Crystal & Space group & System & Functional & Remark & Result & observed \\
\hline
Hf$_3$RuZn$_2$ & P4/mmm, tetragonal & - & vdW-DF2 & - & energy of formation -0.38 eV per atom & - \\
ordered Hg$_{0.25}$Zn$_{0.75}$S$_{0.5}$Se$_{0.5}$ & Pm, monoclinic & [100] axis strained uniaxially by +3% & DD-PBE0+SOC & - & calculated smallest direct gap 1.591 eV & - \\
Sc$_2$InN$_3$ & C2/c, monoclinic & - & evGW0@r2SCAN & - & calculated smallest direct gap 2.646 eV & - \\
Li$_2$LaBiTe$_4$ & P2/m, monoclinic & - & PBEsol & - & volume 29.4 Å³ per atom & - \\
ZrAuAg$_2$ & Pmm2, orthorhombic & - & PET-MAD-S 1.6 (machine-learned potential) & doubtful: it relaxed to a cell whose proportions differ from the given one's by over 8% & bulk modulus 107 GPa & - \\
AgAlTe2 & P42/m & - & MACE-MPA-0 (machine-learned potential) & without LO-TO splitting & top optical phonon 332 cm⁻¹ & - \\
AsTeS & C2/m & - & PBEsol & doubtful & lattice constant a 15.34 Å & - \\
AlCl3 & No. 148 & at 3 GPa & HSE06+D3 & - & lattice constant a 5.813 Å; lattice constant c 16.65 Å; density 2.727 g/cm³; mean distance to the nearest neighbour 2.295 Å; shortest distance from Cl to its first shell of neighbours 2.295 Å; longest distance from Cl to its first shell of neighbours 2.297 Å & AlCl3 (monoclinic, C2/m) at ambient pressure: density 2.48 g/cm³ (calculated from unit cell) \\
CuAgZnSiSTe$_3$ & P1, triclinic & (001) in-plane biaxial strain of +0.8% & HSE06 & - & volume 26.2 Å³ per atom & - \\
Pb2SnZnSe4 & Pm & - & PBEsol & doubtful & mean electronic relative permittivity 10.49; long-wavelength refractive index (mean over directions) 3.238 & - \\
Nb2Ru & I4/mcm & - & PBEsol & - & calculated band gap 0.00 eV & - \\
ordered Ba$_{0.5}$Sr$_{0.5}$AgSb$_{0.75}$As$_{0.25}$ & Cm, monoclinic & - & AM05 & doubtful: it includes the strain energy of another functional's geometry & energy of mixing from BaSrAg2Sb2 and BaSrAg2As2 in the P-3m1 structure 8.047 meV/atom & - \\
LaAgOSe & P4/nmm, tetragonal & uniaxial [001] strain of +2%, laterally clamped & vdW-DF2 & - & calculated smallest direct gap 0.997 eV & - \\
HfIr$_2$Si$_2$ & I4/mmm, tetragonal & - & TM & - & density of states within about 0.2 eV of the Fermi level 0.307 states/eV per atom & - \\
KGaGeS$_4$ & I$\bar{4}$, tetragonal & - & PBEsol & - & mean electron mass 0.47 electron masses & - \\
Y$_2$ZrScSn$_4$ & Cm, monoclinic & - & PET-MAD-S 1.6 (machine-learned potential) & - & shear modulus (Hill average) 46.61 GPa; Young's modulus (Hill average) 116.0 GPa; highest zone-centre vibration of the computed cell 207.3 cm⁻¹; energy of mixing from YScSn2 and YZrSn2 in the Amm2 structure 2.316 meV/atom; Poisson's ratio (Hill average) 0.244; longitudinal speed of sound in a polycrystal 4.637 km/s & - \\
Sr$_2$AsCl & R$\bar{3}$m, rhombohedral & (0001) in-plane biaxial strain of +1% & r2SCAN & - & volume 31.6 Å³ per atom & - \\
tantalum pentoxide (Ta$_2$O$_5$) & Cmmm, orthorhombic & - & r2SCAN & without LO-TO splitting & top optical phonon 859 cm⁻¹ & - \\
Al2CO & R-3m & at 6 GPa & HSE06 & - & calculated smallest direct gap 1.892 eV & - \\
Be$_2$Cd$_3$Se$_5$ & R3m, rhombohedral & - & MACE-MPA-0 (machine-learned potential) & - & lowest optical phonon at the zone centre (negative if imaginary) 22.04 cm⁻¹ & - \\
ordered Cs$_{0.5}$Rb$_{0.5}$ZnAs & P$\bar{3}$m1, trigonal & - & PBEsol & - & elastic constant C13 9.17 GPa; elastic constant C33 50.87 GPa; elastic constant C44 14.82 GPa; Poisson's ratio (Hill average) 0.224; longitudinal speed of sound in a polycrystal 3.681 km/s; transverse speed of sound in a polycrystal 2.196 km/s & - \\
hafnium digermanide (HfGe$_2$) & Fddd, orthorhombic & constrained to the TiGe$_2$ lattice & PBEsol & - & resistivity at 300 K 9.5 μΩ cm & unstrained HfGe2 (Cmcm): resistivity 170 μΩ cm (polycrystal, 293 K, four-probe) \\
In$_3$PSb$_2$ & Imm2, orthorhombic & - & r2SCAN+D3(BJ) & doubtful: the gap is so narrow that the bands may be crossed or inverted & calculated smallest direct gap 0.076 eV & - \\
ferroelectric lithium tantalate & - & [0001] axis strained uniaxially by +1.5% & PET-OMat-S (machine-learned potential) & without LO-TO splitting & top optical phonon 881 cm⁻¹ & - \\
CdHg4Se5 & I-4 & - & MACE-MPA-0 (machine-learned potential) & - & lowest optical phonon at the zone centre (negative if imaginary) 21.81 cm⁻¹ & - \\
Rb$_4$ZnAs$_2$ & R$\bar{3}$m, rhombohedral & - & LDA & - & mean electron mass 0.21 electron masses & - \\
ordered SnS$_{0.25}$Se$_{0.75}$ & R$\bar{3}$m, rhombohedral & [1$\bar{1}$00] axis strained uniaxially by -1.2% & LC-ωPBE+SOC & doubtful: the cells may be in different spin or electronic states, so their differences needn't come from the stated change & energy relative to the unstrained cell 5.930 meV/atom; uniaxial stress, positive in tension -0.708 GPa & - \\
CaMg$_5$Bi$_4$ & P$\bar{3}$m1, trigonal & - & rSCAN & - & volume 29.2 Å³ per atom & - \\
InGa3P4 & P-43m & on the lattice of InGa3As4 & PBEsol & - & lowest optical phonon at the zone centre (negative if imaginary) 85.89 cm⁻¹ & - \\
BeZnS$_2$ & I$\bar{4}$2d, tetragonal & - & SG4 & - & elastic constant C13 66.97 GPa; elastic constant C33 123.6 GPa; elastic constant C44 61.58 GPa; Poisson's ratio (Hill average) 0.273; longitudinal speed of sound in a polycrystal 6.550 km/s; transverse speed of sound in a polycrystal 3.658 km/s & - \\
GaAl$_2$BN$_4$ & I$\bar{4}$2m, tetragonal & (001) plane strained biaxially by -3%, remaining dimensions unchanged & HSE06+BSE & - & refractive index at 589 nm with excitons 2.259 & - \\
YInO3 & Pnma & +2.25% shear strain between [001] and [010] & r2SCAN & - & mean distance to the nearest neighbour 2.163 Å; shortest distance from O to its first shell of neighbours 2.129 Å; longest distance from O to its first shell of neighbours 2.313 Å & - \\